Computed values

When rhombohedral ordered In0.5Ga0.5O (No. 166) is calculated with DFT-r2SCAN, the minimum anti-site pair energy is 1.25 eV.
We ran DFT-PBEsol on the (112) surface of Sc16MnAl47 (I4/mmm) and found that its surface energy is 1.64 J/m^2.
We ran r2SCAN+rVV10 on Hf4O (Cmce) and found that its bulk modulus B is 149 GPa.
When tetragonal Nb3Te2 (No. 139) is calculated with DFT-r2SCAN, the bulk modulus B is 50 GPa.
When rhombohedral trimanganese tellurate (No. 148) is calculated with DFT-r2SCAN, the calculated minimum direct energy gap is 1.06 eV and the calculated band gap in the presence of spin-orbit coupling is 1.06 eV. Experiment gives it a band gap of 2.6 eV (powder, UV-vis diffuse reflectance).
When cubic La31Cr (No. 221) is calculated with DFT-r2SCAN, the formation energy per atom is 0.02 eV/atom.
We ran r2SCAN+rVV10 on Cu2CdSnTeSe3 (Cm) and found that its bulk modulus B is 60 GPa.
We ran DFT-HSE06 on LiC5H3O4N2·H2O (P1) and found that its average volume per atom is 10.8 Å³/atom. When it is measured, the volume is 9.52 Å³/atom (110 K, diffraction).
When delafossite AgScO2 (No. 166) is calculated with DFT-r2SCAN, the Gibbs free energy of OH adsorption is 1.61 eV, the OER overpotential is 0.94 V, the ΔG(OH* → O*) is 2.17 eV and the unsigned offset of the step free energy ΔG(OH → O) from 1.6 eV is 0.57 eV.
When tetragonal CuHg2BSe4 (No. 82) (start: HSE06) is calculated with G0W0@HSE06, the lowest direct HSE06+G0W0 bandgap is 0.66 eV and the excess of the smallest direct quasiparticle bandgap over the fundamental one in one-shot GW from HSE06 is 0.00 eV.
When B27 YCu is calculated with DFT-r2SCAN, the √⟨v_F²⟩ is 3.42 10⁵ m/s, the plasma energy along the a direction is 3.26 eV, the unscreened plasma frequency along b is 2.90 eV and the plasma frequency ω_p along c is 2.90 eV.
When a (010) slab of orthorhombic LaNd2Co (No. 62) is calculated with DFT-r2SCAN, the surface energy is 0.84 J/m^2.